Computed values

## Al2Ga3InP6 (P3m1)
MACE-MPA-0 (machine-learned potential) results
remark: without LO-TO splitting
highest Γ-point phonon frequency: 432 cm^-1

## L12 TiIr3 (Pm-3m), -1% biaxial strain in the (001) plane
LDA results
density of electronic states g(E) within roughly 0.2 eV on either side of the Fermi level: 0.627 states/eV per atom
average electron speed at the Fermi level: 5.230 10⁵ m/s
energy difference ΔE with respect to the unstrained lattice: 4.239 meV atom⁻¹
average in-plane stress (tensile positive): -5.031 GPa

## CsH2I4Rb (I422)
HSE06 results
calculated band-gap energy: 4.65 eV

## PtS3Si (C2/m)
EV93 results
remark: doubtful
hole effective mass (harmonic mean over directions): 4.287 mₑ

## Br4Cl2InLiNa2 (P1)
PBEsol results
mean clamped-ion dielectric constant: 3.070
n_avg (long-wavelength limit, mean over directions): 1.752

## As2Ga2InSb (Imm2)
r²SCAN results
density ρ: 5.470 g cm⁻³
mean distance to the closest neighbouring atom: 2.543 Å
lattice constant a: 4.204 Å
b-axis length: 4.228 Å
c: 17.96 Å
average distance from the Sb site to its 4 nearest neighbors: 2.694 Å

## AlMgSr (P4/nmm)
rev-vdW-DF2 results
formation energy: -0.18 eV/atom

## ordered ZnS0.75Te0.25 (P-4m2)
r²SCAN results
lowest optical phonon frequency at Γ (imaginary shown as negative): 57.02 cm^-1
directionally averaged lattice thermal conductivity κ_L at 300 K: 12.96 W m⁻¹ K⁻¹
basal-plane (⊥ c) lattice thermal conductivity at T = 300 K: 14.67 W m⁻¹ K⁻¹
c-axis lattice thermal conductivity at 300 K: 9.526 W m⁻¹ K⁻¹
average lattice thermal conductivity of the isotopically pure crystal at 300 K: 13.60 W m⁻¹ K⁻¹

## half-Heusler BiNiY, under an applied pressure of 8 GPa
WC results
remark: doubtful: the gap is so narrow that the bands may be inverted
hole effective mass (harmonic mean over directions): 0.227 mₑ
measured: BiNiY (F-43m) at ambient pressure: hole mass 0.4 m_e (powder, 300 K, density-of-states mass from Seebeck and Hall data)

## hexagonal zirconium monoxide, strained +1.8% in shear between [0001] and [1-100]
BEEF-vdW results
density of electronic states g(E) within roughly 0.2 eV on either side of the Fermi level: 0.041 states/eV per atom
energy difference ΔE with respect to the unstrained lattice: 1.641 meV atom⁻¹
shear stress σ_s: 2.217 GPa

## Sc4La3BiO12 (P1)
MACE-MPA-0 (machine-learned potential) results
transverse sound velocity v_t of the polycrystalline aggregate: 3.361 km s⁻¹
Θ_D (elastic): 463.8 K

## Al3P2Sb (I-4m2), ε_biax = -2% in the (001) plane
PET-OMat-S (machine-learned potential) results
energy difference ΔE with respect to the unstrained lattice: 6.122 meV atom⁻¹
average in-plane stress (tensile positive): -2.130 GPa

## AlBN2 (R3m), under an applied pressure of 15 GPa
r²SCAN results
calculated band-gap energy: 3.47 eV

## zirconium monogermanide (ZrGe) (Fm-3m)
MS-B86bl results
calculated band-gap energy: 0.00 eV
measured: ZrGe (Pnma): band gap 0 eV (metallic, no gap)

## FePd7 (Fm-3m)
TM results
cell volume per atom: 14.5 A^3/atom

## Cu7Al (P-6m2)
r²SCAN results
electron-phonon resistivity at 300 K: 3.7 uOhm cm